First-principles data

At the DFT (PBEsol) level, the (010) surface of TcO2 (P21/c) (9.5 Å film) shows a density of states within about 0.2 eV of the Fermi energy of 0.537 states/eV per atom.

At the DFT (PBE) level, a (112̄0)-oriented CrNbC₂ surface (P6̄m2) (4.4 Å thick film) (remark: doubtful) shows a γ_surf of 2.69 J m-2.

According to DFT (PBE), a B substitutional in elemental silicon (Si) (1 of 32 replaced) has a substitution energy E_sub of 0.66 eV.

At the PET-OMat-S (machine-learned potential) level, AlInGa₆P₂As₆ (Cm) shows an E_form of -0.34 eV/atom.

At the DFT (r2SCAN) level, the (100) surface of HgSO4 (Pmn21) (9.8 Å film) shows a calculated VBM–CBM gap of 1.84 eV. As measured, bulk HgSO4 (Pmn21) has a band gap of 4.13 eV (298 K, UV-Vis-NIR transmittance).

According to optB88-vdW, neutral Ta on the Mo site in a sheet of TaMoS₄ (supercell size: 36 atoms) has a work function φ of 6.13 eV.

At the WC level, Ru₃RhAl₄ (Im3̄m) shows a density of states within about 0.4 eV of the Fermi energy of 0.654 states/eV per atom.

According to MACE-MPA-0+D3(BJ) (machine-learned potential), ZnCdAl4O8 (F-43m) has a volume of 10.1 Å³ per atom.

At the DFT (PBE) level, the (110) surface of Ag (Fm-3m) (17.6 Å film) shows a mean distance to the closest neighbouring atom of 2.898 Å, a separation of the film's two opposite outermost atomic planes of 15.97 Å and a shortest interatomic distance of 2.868 Å.

At the hybrid DFT (HSE06) level, AlGaP₂O₈ (C2) (remark: doubtful: it includes the strain energy of another functional's geometry) shows an energy relative to the composition-weighted average of GaPO₄ and AlPO₄ in their C2221 forms of 0.143 meV/atom.

At the DFT (PBE) level, YSc₂N₃ (C2/m) shows a unit-cell parameter a of 17.09 Å, a lattice constant b of 3.289 Å and a unit cell dimension c of 5.699 Å.

According to PET-OMat-S (machine-learned potential), S substituting for N (site 1 of 3) in TaNb4N5 (P-6m2) (1 in 20) has a substitution energy E_sub of 2.47 eV.

At the PET-OMat-S (machine-learned potential) level, a neutral missing C atom in TaNb₂CN₂ (P6̄m2) ((0001) biaxial strain ε = +1.5% (indexed on the ordered crystal's axes), 24 atoms per cell, elemental reference states) shows a defect formation enthalpy ΔHf of 2.20 eV.

According to DFT (PBEsol), a (112̄0)-oriented SrInAl₂Sb surface (P3m1) (6.8 Å thick film) has a mean distance to the closest neighbouring atom of 2.878 Å, a separation of the film's two opposite outermost atomic planes of 5.371 Å and a shortest interatomic distance of 2.718 Å.

According to DFT (PBEsol), ordered MgAl₀.₅In₀.₅ (P2/m) has an incompressibility of 50 GPa.

At the rev-vdW-DF2 level, a 2D sheet of ordered SnS₀.₅Se₁.₅ (Pm) (1L) shows a cleavage energy Ecl of 0.32 J m-2.